Computed values

Formula & Symmetry & Case & observed & Functional & Remark & Result \\
\hline
orthorhombic PbTiO$_2$Se & No. 25 & - & - & rev-vdW-DF2 & - & volume 18.0 Å³ per atom \\
Ga4P2AsSb & P-42m & on the lattice of In4P2AsSb & - & MACE-MPA-0+D3(BJ) (machine-learned potential) & - & shear modulus (Hill average) 27.86 GPa; Young's modulus (Hill average) 57.08 GPa; elastic constant C11 47.70 GPa; elastic constant C12 4.28 GPa; elastic constant C13 7.28 GPa; elastic constant C33 47.05 GPa \\
YSc6InN8 & Pmm2 & -0.75% biaxial strain in the (001) plane & - & DFT-PBE & - & longest distance from Sc to its first shell of neighbours 2.342 Å; strain normal to the (001) plane 0.380 % \\
SnGe2SiO8 & C2/m & +1% biaxial strain in the (001) plane & - & DFT-r2SCAN & - & lattice constant a 8.870 Å; lattice constant b 5.910 Å; lattice constant c 4.425 Å; density 6.015 g/cm³; mean distance to the nearest neighbour 1.848 Å; shortest distance from O to its first shell of neighbours 1.781 Å \\
Ga2AlPAs2 & P3m1 & +1.5% biaxial strain in the (11-20) plane, other dimensions held & - & DFT-r2SCAN & doubtful & static permittivity 12.2 \\
Ge3SiO8 & C2/m & - & - & PET-OMAD-S+D3(BJ) (machine-learned potential) & - & volume 8.9 Å³ per atom \\
tetragonal FePtNi$_3$ & No. 107 & -1% biaxial strain in the (001) plane & - & DFT-PBE & - & net moment 0.97 μB per atom \\
V2SSe3 & P3m1 & on the lattice of W2SSe3 & - & DFT (LDA) & - & net moment 0.19 μB per atom \\
tetragonal SbTiO$_3$ & No. 99 & - & - & rev-vdW-DF2 & not the ground state & energy of formation -2.17 eV per atom \\
KLaTi2O6 & Amm2 & - & - & DFT-PBE & - & calculated band gap 2.16 eV \\
cubic magnesium germanide & - & - & bulk modulus = 54.6 GPa (single crystal, from measured single-crystal elastic constants) & DFT-PBEsol & - & bulk modulus 53 GPa \\
wurtzite ZnS & P63mc & started as wurtzite & ZnS (phase not stated): formation enthalpy = -1.0674 eV/atom (298.15 K) & DFT-PBEsol & doubtful: the k-mesh, or the interpolation on it, may be too coarse & energy of formation -0.82 eV per atom \\
hexagonal VNbC$_2$ & No. 187 & -3% biaxial strain in the (0001) plane & - & DFT-r2SCAN & - & lowest optical phonon at the zone centre (negative if imaginary) 202.2 cm⁻¹ \\
beta-silicon nitride & - & +2% biaxial strain in the (10-10) plane & unstrained Si3N4 (cubic spinel, Fd-3m): band gap = 4.8 eV (powder, soft X-ray absorption and emission spectroscopy) & HSE06@PBE & - & calculated smallest direct gap 5.675 eV \\
hexagonal LiAuS & No. 194 & - & - & PET-MAD-S 1.6 (machine-learned potential) & - & lowest optical phonon at the zone centre (negative if imaginary) -46.21 cm⁻¹ \\
wurtzite AlN & P63mc & -2.4% biaxial strain in the (0001) plane & unstrained AlN (P63mc): volume = 10.43 Å³/atom (diffraction) & SevenNet-l3i5 (machine-learned potential) & - & volume 10.3 Å³ per atom \\
monoclinic Mn$_4$CdO$_8$ & No. 12 & - & - & revPBE & doubtful & density of states within about 0.4 eV of the Fermi level 0.343 states/eV per atom; spin polarisation near the Fermi level 37.99 % \\
MgSnO2 & P4mm & on the lattice of CdSnO2 & - & PBE0@PBE & - & calculated smallest direct gap 3.205 eV \\
trigonal InGaAlSb$_3$ & No. 156 & - & - & PET-MAD-S 1.6+D3(BJ) (machine-learned potential) & - & volume 30.6 Å³ per atom \\
tetragonal Ni$_2$GaGe$_4$ & No. 127 & - & - & DFT-PBE & - & energy of formation 0.09 eV per atom \\
tetragonal Sr$_2$FeTaO$_6$ & No. 123 & - & - & LAK & - & net moment 0.49 μB per atom \\
Ba2ZrGeO6 & I4/mmm & on the lattice of Ba2ZrPbO6 & - & HSE06@PBE & - & calculated band gap 4.09 eV \\
orthorhombic Ga$_2$AlN$_3$ & No. 71 & - & - & optB88-vdW & - & volume 9.4 Å³ per atom \\
hexagonal TiAg & No. 187 & - & - & DFT-PBE & - & density 7.474 g/cm³; mean distance to the nearest neighbour 2.856 Å; lattice constant a 2.856 Å; lattice constant c 4.899 Å; mean distance from the Ag site to its 12 nearest neighbours 2.904 Å \\
tungsten dioxide & - & two-dimensional crystal & - & PET-MAD-S 1.6+D3(BJ) (machine-learned potential) & - & mean in-plane Young's modulus of the sheet 232.6 N/m \\
HfZrO4 & Pban & - & - & DFT-PBE & - & volume 11.4 Å³ per atom \\
tetragonal silver selenide & No. 139 & -0.5% biaxial strain in the (001) plane & - & DFT-PBE & without LO-TO splitting & top optical phonon 69 cm⁻¹ \\
Fe3Co2Ni & Cmmm & - & - & DFT-PBEsol & - & longest distance from Fe to its first shell of neighbours 3.035 Å \\
Li2BiVO6 & P4/m & - & - & MACE-MPA-0 (machine-learned potential) & - & lowest optical phonon at the zone centre (negative if imaginary) -469.7 cm⁻¹ \\
rhombohedral ordered Pb$_3$P$_{0.5}$As$_{1.5}$ & No. 166 & - & - & DFT-PBEsol & - & volume 32.2 Å³ per atom \\
monoclinic CeHfO$_4$ & No. 15 & - & - & DFT-PBEsol & - & calculated smallest direct gap 1.945 eV \\
Sn2GeSi & Pmm2 & +1% biaxial strain in the (001) plane & - & DFT (LDA) & - & lowest optical phonon at the zone centre (negative if imaginary) 51.40 cm⁻¹ \\